Calculations on Ti4Ir2Co4NiPtAl4 (I-42m) (-2% uniaxial strain along [001]) with DFT (r2SCAN) yield a strain averaged over the two transverse directions of 0.673 %.
Calculations on MnNi₂ (C2/m, No. 12) (+0.75% uniaxial strain along [010]) with PET-OMat-S (machine-learned potential) yield an atomic volume of 10.7 Å³/atom.
Calculations on PtSn2Nb2S10 (P-3m1) with r²SCAN+D3(BJ) yield an atomic volume of 20.7 Å³/atom.
Calculations on CoMn₂NbO₆ (P1, No. 1) with hybrid DFT (HSE06) yield a volumetric mass density of 5.375 g cm⁻³, a mean NN distance of 1.937 angstrom, a unit-cell edge length a of 5.078 angstrom, a unit-cell parameter b of 5.175 angstrom, a cell parameter along the c axis of 5.506 angstrom and an average distance from the Co site to its 6 nearest neighbors of 2.174 angstrom.
Calculations on B19 TiAu (+0.75% uniaxial strain along [010]) with EAM (force field) yield an atomic volume of 18.0 Å³/atom. Experimentally, unstrained TiAu (Pm-3m) has a volume of 17.23 Å³/atom (diffraction).
With DFT (LDA), we obtain for Ta₄SnC₂Se (P-6m2, No. 187) a density of states within about 0.2 eV of the Fermi energy of 0.386 states/eV per atom.
With hybrid DFT (HSE06), we obtain for Cs2CrClBr5 (I4mm) (spins alternating (001) planes) a largest local spin magnetic moment μ_spin of 2.440 μB.
With SCAN, we obtain for Rb2SeCl6 (Fm-3m) an atomic volume of 27.3 Å³/atom. Experimentally, it has a volume of 27.59 Å³/atom (diffraction).